Rh₆ZnPt (space group Cmmm, orthorhombic) by r2SCAN => mean density of states in a window of roughly ±0.2 eV centred on E_F 1.024 states/eV per atom
MnO (space group Cm, monoclinic), at 2 GPa by PBEsol => atomic volume 12 Å³/atom [expt.: MnO (Fm-3m) at ambient pressure: volume = 10.97 Å³/atom (diffraction)]
Nb₇Ge (space group Pm-3, cubic) by MS-PBEl => mean density of states in a window of roughly ±0.2 eV centred on E_F 0.840 states/eV per atom
TiRh4Zn2Ge (space group I4mm) by SevenNet-l3i5 (machine-learned potential) => bulk modulus B 192 GPa